First-principles data

formula, space group, case, theory, atomic volume [Å^3/atom], expt.
Li3Zn, Fm-3m, -, PET-OMat-S (machine-learned potential), 16.3, -
zirconium thallium carbide MAX phase, -, -, PET-OMAD-S (machine-learned potential), 18.0, -
orthorhombic HfZrPb2O6, Amm2, -, MACE-MPA-0 (machine-learned potential), 14.9, -
orthorhombic NbTaAsP, Imm2, -, MACE-MPA-0 (machine-learned potential), 16.5, -
cubic LaGaO3 (lanthanum gallium oxide), Pm-3m, -, DFT (PBEsol), 11.6, LaGaO3 (Pnma): volume 11.78 Å³/atom (diffraction)
hexagonal CO2 (carbon dioxide), P6_222, -, DFT (PBE), 8.3, "CO2 (Pa-3): volume 14.82 Å³/atom (150 K, diffraction)"
orthorhombic ordered Mg0.25Zn0.75Te, Amm2, (001)-plane biaxial strain: +0.75%, PBE+D3(BJ), 29.7, -
monoclinic Se (elemental selenium), C2/m, at 3 GPa, DFT-LDA, 21.4, "Se (P21/c) at ambient pressure: volume 29.81 Å³/atom (299 K, diffraction)"